As measured, CS2 (Cmce) at ambient pressure has a highest zone-centre phonon of 1530 cm⁻¹ (ATR infrared). When tetragonal CS2 (P4_2/mnm) (2 GPa) is calculated with r2SCAN+rVV10 (remark: without LO-TO splitting), the top optical phonon is 1538 cm-1.
We ran MACE-MPA-0 (machine-learned potential) on hexagonal Ni10CuPd (P-6m2) (remark: without LO-TO splitting) and found that its top optical phonon is 280 cm-1.
When YCd4 (Pmma) is calculated with GGA-PBEsol (remark: without LO-TO splitting), the top optical phonon is 172 cm-1.
When orthorhombic W2Mo5Co (Pmmm) is calculated with GGA-PBEsol (remark: without LO-TO splitting), the top optical phonon is 269 cm-1.
We ran GGA-PBEsol on MnRuNi2Al4 (P4/mmm) (remark: without LO-TO splitting) and found that its top optical phonon is 364 cm-1.
We ran GGA-PBEsol on Cs3Cl2Br (P-6m2) (remark: without LO-TO splitting) and found that its top optical phonon is 144 cm-1.
We ran GGA-PBEsol on rhombohedral La2InTe (R-3m) (remark: without LO-TO splitting) and found that its top optical phonon is 151 cm-1.
When cubic Fe3In (Fm-3m) is calculated with GGA-PBEsol (remark: without LO-TO splitting), the top optical phonon is 263 cm-1.
When orthorhombic Li2UO4 (Cmmm) is calculated with r2SCAN+D3(BJ) (remark: without LO-TO splitting), the top optical phonon is 718 cm-1.
We ran SevenNet-l3i5+D3(BJ) (machine-learned potential) on C2H8CdI2N4O2 (P21/c) (remark: without LO-TO splitting) and found that its top optical phonon is 3518 cm-1.
When tetragonal ScTa2In4 (I4/mmm) is calculated with GGA-PBEsol (remark: without LO-TO splitting), the top optical phonon is 208 cm-1.
We ran rVV10 on tetragonal CuSnSb (I4mm) (remark: without LO-TO splitting) and found that its top optical phonon is 114 cm-1.
We ran MACE-MPA-0 (machine-learned potential) on hexagonal MgCdZnS3 (P6_3mc) (remark: without LO-TO splitting) and found that its top optical phonon is 350 cm-1.
We ran PET-OMat-S (machine-learned potential) on tetragonal Pd9NiSb2 (P4/mmm) (remark: without LO-TO splitting) and found that its top optical phonon is 204 cm-1.
We ran rVV10 on orthorhombic CdSnS2 (Amm2) (remark: without LO-TO splitting) and found that its top optical phonon is 196 cm-1.
When rhombohedral Cd7S3SeTe3 (R3m) is calculated with SevenNet-0 (machine-learned potential) (remark: without LO-TO splitting), the top optical phonon is 233 cm-1.
We ran GGA-PBEsol on tetragonal InAg2Sb (P4/mmm) (remark: without LO-TO splitting) and found that its top optical phonon is 141 cm-1.
We ran BEEF-vdW on ZrPtSSe3 (Pm) (remark: without LO-TO splitting) and found that its top optical phonon is 365 cm-1.
We ran PET-MAD-S 1.6 (machine-learned potential) on MgHgZn3Se5 (Imm2) (remark: without LO-TO splitting) and found that its top optical phonon is 328 cm-1.
We ran r²SCAN on tetragonal SrLaAlO4 (I4mm) (remark: without LO-TO splitting) and found that its top optical phonon is 660 cm-1.
We ran PET-OMat-S (machine-learned potential) on monoclinic Mn7In2O6 (C2/m) (remark: without LO-TO splitting) and found that its top optical phonon is 576 cm-1.
We ran optB86b-vdW on cubic LiLuPtGe (F-43m) (remark: without LO-TO splitting) and found that its top optical phonon is 341 cm-1.
We ran GGA-PBEsol on orthorhombic La2NiSn (Pnma) (remark: without LO-TO splitting) and found that its top optical phonon is 160 cm-1.
When CsHg2P (I41/amd) is calculated with MACE-MPA-0 (machine-learned potential) (remark: doubtful: it relaxed to a cell whose proportions differ from the given one's by over 8%; without LO-TO splitting), the top optical phonon is 207 cm-1.
We ran HSE on tetragonal Ti3Ni2Al (P4/mmm) (remark: without LO-TO splitting) and found that its top optical phonon is 302 cm-1.
When rhombohedral Li2HCl (R-3m) (under biaxial strain of +2% in the (0001) plane) is calculated with PET-OMat-S (machine-learned potential) (remark: without LO-TO splitting), the top optical phonon is 768 cm-1.
We ran GGA-PBEsol on trigonal CsKCd2As2 (P3m1) (remark: without LO-TO splitting) and found that its top optical phonon is 179 cm-1.
When tetragonal RePd5Ge (P4/mmm) is calculated with PET-OMat-S (machine-learned potential) (remark: without LO-TO splitting), the top optical phonon is 235 cm-1.
When orthorhombic C12H14Ru (P2_12_12_1) (3 GPa) is calculated with rVV10 (remark: without LO-TO splitting), the top optical phonon is 3150 cm-1.
We ran CHGNet 0.3.0 (machine-learned potential) on tetragonal CdNiOS (P4/nmm) (remark: without LO-TO splitting) and found that its top optical phonon is 499 cm-1.
Experimentally, unstrained CaC2 (I4/mmm) has a highest zone-centre phonon of 1860 cm⁻¹ (powder). When tetragonal CaC2 (I4/mmm) (under biaxial strain of -1.2% in the (110) plane) is calculated with GGA-PBEsol (remark: without LO-TO splitting), the top optical phonon is 1874 cm-1.
We ran PET-OMat-S (machine-learned potential) on PdAu2Sn4 (R-3m) (remark: without LO-TO splitting) and found that its top optical phonon is 169 cm-1.